DFT results

According to LDA, a 2D slab of SbI3 (antimony triiodide) (strained -0.8% along both in-plane axes) (remark: without LO-TO splitting) has a highest-frequency Γ mode without LO–TO splitting of 194 cm-1.

According to RPBE, HfTeF2 [P4/mmm] (+2% biaxial strain in the (001) plane) (remark: without LO-TO splitting) has a highest-frequency Γ mode without LO–TO splitting of 288 cm-1.

According to r²SCAN, WTi [No. 11] ((001) plane strained biaxially by +1.5%) (remark: without LO-TO splitting) has a highest-frequency Γ mode without LO–TO splitting of 269 cm-1.

According to PBE+D3(BJ), Sb2S3 (antimony(III) sulfide) [No. 166] (remark: without LO-TO splitting) has a highest-frequency Γ mode without LO–TO splitting of 289 cm-1.

At the GFN1-xTB (tight binding) level, ordered Ge0.75Sn0.25 [No. 164] ((0001) plane strained biaxially by -0.8%) (remark: without LO-TO splitting) shows a highest-frequency Γ mode without LO–TO splitting of 236 cm-1.

According to LDA, NiW [No. 123] (+1.6% (001) biaxial strain, out-of-plane dimension fixed) (remark: without LO-TO splitting) has a highest-frequency Γ mode without LO–TO splitting of 210 cm-1.

According to PBEsol, NaBaF3 [Pm-3m] (remark: without LO-TO splitting) has a highest-frequency Γ mode without LO–TO splitting of 494 cm-1.

At the PET-OMat-S (machine-learned potential) level, SnAuYMg [No. 216] (remark: without LO-TO splitting) shows a highest-frequency Γ mode without LO–TO splitting of 180 cm-1.

At the PET-OMat-S (machine-learned potential) level, trigonal dititanium carbide [No. 166] (remark: without LO-TO splitting) shows a highest-frequency Γ mode without LO–TO splitting of 647 cm-1.

According to PBE, rock salt titanium mononitride [No. 225] (remark: without LO-TO splitting) has a highest-frequency Γ mode without LO–TO splitting of 507 cm-1.

According to optB88-vdW, ordered ZnSe0.8Te0.2 [No. 44] (remark: without LO-TO splitting) has a highest-frequency Γ mode without LO–TO splitting of 220 cm-1.

At the LDA level, LiGa3 [No. 221] ((111) plane strained biaxially by -2.4%) (remark: without LO-TO splitting) shows a highest-frequency Γ mode without LO–TO splitting of 356 cm-1.

At the r²SCAN level, β-Si3N4 [P63/m] (-2.4% biaxial strain in the (0001) plane) (remark: without LO-TO splitting) shows a highest-frequency Γ mode without LO–TO splitting of 1108 cm-1. In the lab, unstrained Si3N4 (beta, P63/m) shows a highest zone-centre phonon of 1045 cm⁻¹ (ceramic, 300 K, micro-Raman).

At the PET-OMAD-S (machine-learned potential) level, Ti4CN3 [No. 123] (remark: without LO-TO splitting) shows a highest-frequency Γ mode without LO–TO splitting of 655 cm-1.

According to PET-OMat-S (machine-learned potential), HfCo6Ge3Si3 [P-6m2] (remark: without LO-TO splitting) has a highest-frequency Γ mode without LO–TO splitting of 443 cm-1.

According to PBE, ordered Mg0.5Zn0.5O [No. 166] (remark: without LO-TO splitting) has a highest-frequency Γ mode without LO–TO splitting of 522 cm-1.

According to SevenNet-0+D3(BJ) (machine-learned potential), cadmoselite (cadmium selenide) (+1.5% (0001) biaxial strain, out-of-plane dimension fixed) (remark: without LO-TO splitting) has a highest-frequency Γ mode without LO–TO splitting of 171 cm-1.

According to CHGNet 0.3.0 (machine-learned potential), TaTi2HfO8 [No. 65] (remark: without LO-TO splitting) has a highest-frequency Γ mode without LO–TO splitting of 598 cm-1.

At the LDA level, TaGe [No. 194] (remark: without LO-TO splitting) shows a highest-frequency Γ mode without LO–TO splitting of 309 cm-1.

According to PET-MAD-S 1.6 (machine-learned potential), SnPtO2 [No. 166] (remark: without LO-TO splitting) has a highest-frequency Γ mode without LO–TO splitting of 483 cm-1.

According to PBEsol, rutile GeO2 [P42/mnm] (+1% uniaxial strain along [100]) (remark: without LO-TO splitting) has a highest-frequency Γ mode without LO–TO splitting of 812 cm-1. In the lab, unstrained GeO2 (rutile-type, P42/mnm) shows a highest zone-centre phonon of 873 cm⁻¹ (300 K, micro-Raman spectroscopy).

At the non-SCC DFTB (tight binding) level, B1 silicon carbide ((001) plane strained biaxially by +2%) (remark: without LO-TO splitting) shows a highest-frequency Γ mode without LO–TO splitting of 888 cm-1. When unstrained SiC (3C (zinc blende), F-43m) is measured, the highest zone-centre phonon is 797.5 cm⁻¹ (292 K, FTIR reflectance).

According to PET-OMat-S (machine-learned potential), ordered In0.75Ga0.25Sb [No. 160] (remark: without LO-TO splitting) has a highest-frequency Γ mode without LO–TO splitting of 191 cm-1.

At the MACE-MPA-0 (machine-learned potential) level, RuCo2IrSi4 [No. 6] (remark: without LO-TO splitting) shows a highest-frequency Γ mode without LO–TO splitting of 397 cm-1.